First-principles data

According to HSE06 hybrid DFT, intermetallic Rh4Pt (I4/m) (using the Rh4Ni cell parameters) (remark: without LO-TO splitting) has a highest Γ-point phonon frequency of 253 cm⁻¹.

In experiments on unstrained SiC (R3m), the volume is 10.36 Å³/atom (diffraction). At the r2SCAN meta-GGA level, SiC (C2/m) (-1.2% uniaxial strain along [100]) shows an atomic volume of 10.7 Å³/atom.

At the PBEsol+SOC level, intermetallic Fe2NiSn (F-43m) shows a theoretical band gap of 0.00 eV.

At the TM level, CuHg2BSe4 (I-4) shows an atomic volume of 22.1 Å³/atom.

At the DFT-LDA level, WTlOI2Br2 (C2/m) shows a bulk modulus B0 of 45 GPa.

At the GGA-PBEsol level, Cd2PbS2Te (Imm2) (using the Cd2HgS2Te cell parameters) (remark: without LO-TO splitting) shows a highest Γ-point phonon frequency of 318 cm⁻¹.

According to HSE06 hybrid DFT, HfSiC2 (Pmc21) ((001) in-plane biaxial strain of -3.6%, no out-of-plane cell relaxation) has a mean nearest-neighbour distance of 1.891 Å, a minimum first-shell coordination distance d_min of C of 1.806 Å and a maximum first-shell bond length around carbon of 2.058 Å.

According to r2SCAN meta-GGA, PbLaKSeTe2 (Cmcm) has a ρ of 5.209 g/cm³, a mean nearest-neighbour distance of 3.105 Å, an a of 5.174 Å, a lattice constant b of 15.28 Å, a lattice parameter c of 11.61 Å and an average of the 4 shortest interatomic distances from the K site of 3.716 Å.

According to N12, LaPdSi (lanthanum palladium silicide) (P63/mmc) has a lowest optical phonon frequency at Γ (imaginary shown as negative) of 79.44 cm⁻¹.

According to r2SCAN+D3(BJ), VS2IBr (P-1) has a theoretical minimum direct band gap of 1.042 eV.

According to r2SCAN meta-GGA, ordered Cs0.25Rb0.75Sr0.5Ca0.5As (Fmm2) (at 0.5 GPa) has a maximum first-shell bond length around rubidium of 3.475 Å and a relative change in volume ΔV/V0 of -2.240 %.

According to r2SCAN meta-GGA, alpha-MgSO4 has a lowest optical phonon frequency at Γ (imaginary shown as negative) of 105.8 cm⁻¹.

As measured, Sc2Si2O7 (C2/m) has a = 6.505, b = 8.501, c = 4.68 Å (295 K, powder X-ray diffraction, on the paper's own axes) and a density of 3.3 g/cm³ (thortveitite). At the HSE06 hybrid DFT level, thortveitite-type Sc2Si2O7 shows an a of 6.494 Å, a lattice constant b of 8.513 Å, a lattice parameter c of 4.688 Å, a ρ of 3.391 g/cm³, a mean nearest-neighbour distance of 1.707 Å and an angle between the a and c axes of the conventional cell of 102.8 deg.

At the PET-OMat-S (machine-learned potential) level, D022 TaNi3 (I4/mmm) (-1.2% biaxial strain in the (100) plane) (remark: without LO-TO splitting) shows a highest Γ-point phonon frequency of 245 cm⁻¹.

At the r2SCAN+D3(BJ) level, h-GaTe (sheared by +1.8% between the [11-20] and [1-100] axes) shows a lowest optical phonon frequency at Γ (imaginary shown as negative) of 15.92 cm⁻¹.

At the HSE06 hybrid DFT level, KLa2NbO6 (potassium lanthanum niobium oxide) (C2/m) ((010) in-plane biaxial strain of +3%, no out-of-plane cell relaxation) shows a mean nearest-neighbour distance of 2.141 Å, a minimum first-shell coordination distance d_min of La of 2.343 Å and a maximum first-shell bond length around lanthanum of 2.831 Å.